Ca₂MgNSn [P4/mmm] was studied in r²SCAN, where its lattice constant a equals 5.058 Å, its lattice parameter c equals 4.129 Å, its D_calc equals 3.728 g/cc and its average nearest-neighbor distance equals 2.490 Å. S₂SeTeZn₄ [Cm] was studied in HSE06, where its lattice constant a equals 14.88 Å, its unit-cell parameter b equals 4.013 Å, its lattice parameter c equals 6.939 Å, its D_calc equals 4.819 g/cc, its average nearest-neighbor distance equals 2.406 Å and its angle β between the conventional lattice vectors a and c equals 117.8 deg. Experimentally, Al3Ni (Pnma) has a density of 4 g/cm³. Within r²SCAN, Al₃Ni [Pmmm] is found to have a lattice constant a of 2.775 Å, a unit-cell parameter b of 3.621 Å, a lattice parameter c of 5.483 Å, a D_calc of 4.207 g/cc and an average nearest-neighbor distance of 2.612 Å. When SiC (F-43m) is measured, a = 4.349 Å (β (cubic)) and the density is 3.21 g/cm³ (β (3C), 293 K). Within r²SCAN, 3C-SiC [F-43m] is found to have a lattice constant a of 4.356 Å, a D_calc of 3.221 g/cc, an average nearest-neighbor distance of 1.886 Å and a mean separation ⟨d⟩ between carbon and its 4 closest neighbors of 1.886 Å. Experimentally, SiZr2 (I4/mcm) has a = 6.604, c = 5.314 Å (powder, Debye-Scherrer X-ray diffraction) and a density of 5.8 g/cm³. Within r²SCAN, SiZr₂ [I4/mcm] is found to have a lattice constant a of 6.635 Å, a lattice parameter c of 5.290 Å, a D_calc of 6.005 g/cc, an average nearest-neighbor distance of 2.768 Å and a mean separation ⟨d⟩ between zirconium and its 15 closest neighbors of 3.215 Å. In experiments on Ba2OTe (P4/nmm), a = 5.034, c = 9.944 Å (single crystal, 200 K, single-crystal X-ray diffraction). Within r²SCAN, Ba₂OTe [P4/nmm] is found to have a lattice constant a of 5.070 Å, a lattice parameter c of 10.06 Å and an average distance from the Ba site to its first coordination shell of 2.639 Å. Co₄Mg₃Si₄ [I-43m] was studied in r²SCAN, where its lattice constant a equals 6.839 Å, its D_calc equals 4.371 g/cc and its average nearest-neighbor distance equals 2.316 Å. When O2Si (C2221) is measured, a = 5.034, b = 8.755, c = 8.212 Å (diffraction, on the paper's own axes) and the density is 2.26 g/cm³ (α-tridymite, natural mineral). O₂Si [C222₁] was studied in r²SCAN, where its lattice constant a equals 4.937 Å, its unit-cell parameter b equals 8.820 Å, its lattice parameter c equals 8.216 Å, its D_calc equals 2.231 g/cc, its average nearest-neighbor distance equals 1.607 Å and its shortest O nearest-neighbour distance equals 1.602 Å.